Computed values

Compound	Space group	System	experiment	Method	Remark	Result
TiSi	Cmmm	at 2.5 GPa	-	PBEsol	-	wavenumber of the lowest-lying optical phonon at the Brillouin zone centre (negative if imaginary) 162.7 cm⁻¹
NbW₃S₄Se₄	Pm	-	-	PBE+D3(BJ)	doubtful	electronic DOS in a window of about ±0.4 eV centered on the Fermi energy 0.246 states/eV per atom
SnGe₂SeTe₂	P3̄m1	-	-	PET-OMat-S (machine-learned potential)	-	cell volume per atom 27.3 Å^3/atom
Sb₂STe₂	R3m	+0.5% biaxial strain in the (0001) plane	-	LDA	without LO-TO splitting	highest phonon wavenumber at q = 0 (without LO–TO splitting) 205 cm⁻¹
LaMnFeGe₂	I4̄m2	+3% uniaxial strain along [110]	-	PBEsol	-	total magnetic moment per atom 0.84 μB per atom
InB₂N₃	P6̄m2	-	-	PBE+D3(BJ)	-	density 4.243 g/cm^3; mean nearest-neighbour distance 1.793 Å; length of lattice vector a 2.600 Å; c-axis lattice parameter 23.85 Å; avg. NN distance at the In site (3 neighbors) 2.375 Å
HfZrGeSiO₈	I4̄	-	-	LDA	-	calculated Eg^dir 4.111 eV
NiAs2	C2/c	+1% uniaxial strain along [001]	-	PET-OMAD-S (machine-learned potential)	without LO-TO splitting	highest phonon wavenumber at q = 0 (without LO–TO splitting) 311 cm⁻¹
PbO	-	atomically thin sheet, on the lattice of SnO	-	PBE	-	conduction band minimum below the vacuum level 1.82 eV
Pt₂PdNiGe₄	Pm	at 4.5 GPa	-	WC	-	electronic DOS in a window of about ±0.2 eV centered on the Fermi energy 0.288 states/eV per atom
InGaSb2	P3m1	-	-	PBEsol	-	cell volume per atom 31.6 Å^3/atom
GaAlNAs	P3m1	-	-	WC	-	cell volume per atom 16.1 Å^3/atom
Ga3AlAs4	I-42m	+1% biaxial strain in the (100) plane	-	GFN1-xTB (tight binding)	-	wavenumber of the lowest-lying optical phonon at the Brillouin zone centre (negative if imaginary) 60.10 cm⁻¹
Mn₂AuZn	P4/mmm	-	-	PBE	not the ground state	wavenumber of the lowest-lying optical phonon at the Brillouin zone centre (negative if imaginary) 106.6 cm⁻¹
NbW₂Mo₂	Fmmm	+1% uniaxial strain along [100]	-	PET-MAD-S 1.6 (machine-learned potential)	-	cell volume per atom 16.4 Å^3/atom
Li₂VNbO₆	R3̄	on the lattice of Li2TaNbO6	-	PBE	-	single-crystal elastic constant C33 228.3 GPa; single-crystal elastic constant C44 92.55 GPa; Hill-averaged Poisson ratio 0.166; longitudinal acoustic velocity (polycrystalline average) 7.343 km s⁻¹; polycrystalline transverse sound velocity 4.646 km s⁻¹; ΘD (elastic) 687.3 K
TaNb₃P₄	Pmm2	-1.2% biaxial strain in the (010) plane	-	MACE-MPA-0 (machine-learned potential)	-	strain energy 5.415 meV/atom; mean in-plane stress (negative in compression) -4.768 GPa
GeSi₅N₈	R3̄m	at 3 GPa	-	AM05	-	electron band mass 0.33 m_e
PbSiP₂	R3m	-	-	optB88-vdW	-	cell volume per atom 27.3 Å^3/atom
GaP	P6₃mc	at 10 GPa	GaP (F-43m) at ambient pressure: highest zone-centre phonon 366 cm⁻¹ (300 K, infrared reflectivity)	r2SCAN+D4	without LO-TO splitting	highest phonon wavenumber at q = 0 (without LO–TO splitting) 427 cm⁻¹
LiFeAs₂O₇	C2	-	ordered moment 4.28 μB (for Fe, incommensurate spiral structure, neutron powder diffraction)	vdW-DF-C09	-	largest single-site spin moment (m_max) 4.002 μ_B
ScGaO3	R32	-1% biaxial strain in the (0001) plane	-	PBE	-	length of lattice vector a 5.158 Å; c-axis lattice parameter 14.23 Å; density 4.941 g/cm^3; mean nearest-neighbour distance 2.005 Å; shortest Sc–neighbor distance in the first coordination shell 2.034 Å; longest Sc bond length in the first coordination shell 2.213 Å
WMo₇N₈	P3m1	-4.5% biaxial strain in the (0001) plane, other dimensions held	-	PBE	-	electronic DOS in a window of about ±0.4 eV centered on the Fermi energy 0.454 states/eV per atom; strain energy 109.7 meV/atom; mean in-plane stress (negative in compression) -40.39 GPa
anatase-type SnO2	I41/amd	-	-	PBEsol	-	ΔE relative to P63/mmc -457.2 meV/atom
Nb₂S₅	I4/mmm	at 6 GPa	-	PBEsol	-	cell volume per atom 24.3 Å^3/atom
Ga₃BAs₄	P4̄3m	-	-	PET-OMAD-S (machine-learned potential)	-	cell volume per atom 20.1 Å^3/atom
Zn₆S₃Se₂Te	P3m1	-	-	PET-MAD-S 1.6 (machine-learned potential)	-	single-crystal elastic constant C44 25.52 GPa
Sn₂Si₃	Imm2	+0.75% shear strain between [100] and [001]	-	PET-OMAD-S (machine-learned potential)	-	strain energy 0.173 meV/atom; shear stress 0.283 GPa
GeC	-	atomically thin sheet, +1.6% uniaxial strain along a shortest lattice vector, other dimensions held	-	HSEsol	-	ionisation energy 5.37 eV
GaNbO₄	P4̄m2	-	-	MACE-MPA-0 (machine-learned potential)	-	wavenumber of the lowest-lying optical phonon at the Brillouin zone centre (negative if imaginary) 77.15 cm⁻¹
Sc3In2N5	I4/mmm	-	-	PW91	-	hole conductivity effective mass (directional harmonic mean) 0.490 m_e
Sr₃ZrTi₂O₉	P4/mmm	-	-	PBEsol	-	hole conductivity effective mass (directional harmonic mean) 1.400 m_e